First-principles data

lead zirconium niobium oxide Pb3ZrNb2O9 (Pm) by DFT-LDA -> V/N 13.3 Å3/atom
Y2S2Se (P-3m1) by PET-OMat-S+D3(BJ) (machine-learned potential) -> V/N 32.1 Å3/atom
zinc tungsten oxide ZnWO4 (F-43m) by MACE-MPA-0+D3(BJ) (machine-learned potential) -> V/N 27.0 Å3/atom; vs expt.: ZnWO4 (P2/c): volume 11.03 Å³/atom (diffraction)
Ge2SiC (P-4m2), biaxially strained by +2% in the (001) plane by DFT (PBEsol) -> V/N 16.8 Å3/atom
intermetallic Na4AgTl3 (P-4m2) by DFT (PBEsol) -> V/N 24.5 Å3/atom
scandium yttrium lutetium oxide Sc2YLuO6 (P3m1) by DFT (PBEsol) -> V/N 11.8 Å3/atom
thallium vanadium oxide Tl4V2O7 (P-3m1) by DFT (r2SCAN) -> V/N 18.3 Å3/atom; vs expt.: volume 18.17 Å³/atom (293 K, diffraction)
Sn3STe2 (P-3m1), -1% uniaxial strain parallel to [0001] by SevenNet-0 (machine-learned potential) -> V/N 30.0 Å3/atom
tin silicide SnSi3 (P-4m2) by GFN1-xTB (tight binding) -> V/N 24.1 Å3/atom
Al5P4Bi (I-4) by PET-OMat-S (machine-learned potential) -> V/N 22.8 Å3/atom
rock-salt ZrS by DFT-LDA -> V/N 17.0 Å3/atom; vs expt.: ZrS (P4/nmm): volume 19.88 Å³/atom (diffraction)
In6As5N (P31m), +1.2% biaxial strain in the (0001) plane by PET-OMat-S+D3(BJ) (machine-learned potential) -> V/N 26.4 Å3/atom
cadmium mercury telluride Cd3HgTe4 (Cm) by PET-OMat-S+D3(BJ) (machine-learned potential) -> V/N 34.8 Å3/atom
intermetallic AlSn (R-3m) by SevenNet-0 (machine-learned potential) -> V/N 22.4 Å3/atom
intermetallic Mn3Co2Ni7 (P2/m), biaxially strained by +0.8% in the (001) plane by MACE-MPA-0 (machine-learned potential) -> V/N 11.6 Å3/atom
W5Ge3 (P63/mcm), +0.5% biaxial strain in the (10-10) plane by SevenNet-0 (machine-learned potential) -> V/N 15.7 Å3/atom